Calculated properties

Calculations on La4AlTe3 (P2/c) with r²SCAN+rVV10 yield a volume of 33.8 Å³/atom.
With r2SCAN meta-GGA, we obtain for Zn₄Cu₈Ca (No. 139) a reflectance (450 nm) of 64 %, a reflectance (550 nm) of 73 %, a reflectance (633 nm) of 79 % and a reflectance (650 nm) of 80 %.
With r²SCAN+rVV10, we obtain for In₂BaAs₂ (No. 11) a nearest neighbours (In–As) of 2.67 Å and a nearest neighbours (Ba–As) of 3.21 Å.
Calculations on TiHf₂N (No. 71) with r2SCAN meta-GGA yield a permittivity at 633 nm (ε1) of 1.7 and a permittivity at 633 nm (ε2) of 24.
With r2SCAN meta-GGA, we obtain for Al₃Ga₄AgCa₂ (No. 115) a plasma frequency of 4.57 eV, a rms Fermi velocity of 8.37 ×10⁵ m/s, a resistivity times mean free path of 20.6 ×10⁻¹⁶ Ω m², a lowest plasma frequency of 2.25 eV, a highest plasma frequency of 5.37 eV and a resistivity times mean free path along best axis of 15.2 ×10⁻¹⁶ Ω m².
With r2SCAN meta-GGA, we obtain for ordered K₀.₅Li₀.₅BeF₃ (No. 15) a hole mass (at 12° from the normal to the ab plane) of 4.8 m_e, a hole mass (along b) of 15 m_e and a hole mass (at 12° from a) of 28 m_e.
With r2SCAN meta-GGA, we obtain for strontium stannate (No. 12) a gap slope with pressure of 55.7 meV/GPa, a calculated gap slope with log volume of -6.15 eV, a calculated least direct gap slope with log volume of -6.70 eV and a hydrostatic bulk modulus of 110 GPa.
Measurements on Ba2CaWO6 (I4/m) find a volume of 14.81 Å³/atom (diffraction). With r2SCAN meta-GGA, we obtain for barium calcium tungstate (No. 148) a volume of 14.8 Å³/atom.